{"formula": "TaRe", "sg": "Cmmm", "xc": "DFT (PBEsol)", "remark": "without LO-TO splitting", "ω_max(Γ) [cm^-1]": 208}
{"formula": "MoSeTe", "case": "two-dimensional crystal", "xc": "DFT (PBEsol)", "remark": "without LO-TO splitting", "ω_max(Γ) [cm^-1]": 326}
{"formula": "LaAgZnAs2", "sg": "P3m1", "case": "+5.4% shear strain between [1-100] and [0001]", "xc": "DFT (PBE)", "remark": "without LO-TO splitting", "ω_max(Γ) [cm^-1]": 187}
{"formula": "VAl₃N", "sg": "Pm3̄m, no. 221", "xc": "SevenNet-l3i5 (machine-learned potential)", "remark": "without LO-TO splitting", "ω_max(Γ) [cm^-1]": 467}
{"formula": "Ta₅Hf₃C₈", "sg": "R3̄m, no. 166", "xc": "MACE-MPA-0 (machine-learned potential)", "remark": "without LO-TO splitting", "ω_max(Γ) [cm^-1]": 700}
{"formula": "InGa2As3", "sg": "I-4m2", "case": "-1.6% biaxial strain in the (001) plane", "xc": "CHGNet 0.3.0 (machine-learned potential)", "remark": "without LO-TO splitting", "ω_max(Γ) [cm^-1]": 159}
{"formula": "EuGe2-type calcium disilicide", "sg": "P3̄m1, no. 164", "xc": "MACE-MPA-0 (machine-learned potential)", "remark": "without LO-TO splitting", "ω_max(Γ) [cm^-1]": 388, "measured": "CaSi2 (layered Zintl phase, R-3m): highest zone-centre phonon 415 cm⁻¹ (powder, Raman spectroscopy)"}
{"formula": "PbCdSe₂", "sg": "P3m1, no. 156", "xc": "MACE-MPA-0 (machine-learned potential)", "remark": "without LO-TO splitting", "ω_max(Γ) [cm^-1]": 154}
{"formula": "CoBr2", "case": "sheet", "xc": "PET-OMat-S (machine-learned potential)", "remark": "without LO-TO splitting", "ω_max(Γ) [cm^-1]": 190}
{"formula": "ordered Ta₀.₅Nb₀.₅P", "sg": "P6̄m2, no. 187", "case": "at a pressure of 16 GPa", "xc": "DFT (PBE)", "remark": "without LO-TO splitting", "ω_max(Γ) [cm^-1]": 436}
{"formula": "cadmoselite (cadmium selenide)", "xc": "DFT (PBEsol)", "remark": "without LO-TO splitting", "ω_max(Γ) [cm^-1]": 185}
{"formula": "CsBrF", "sg": "I4/mmm, no. 139", "xc": "DFT (PBEsol)", "remark": "without LO-TO splitting", "ω_max(Γ) [cm^-1]": 284}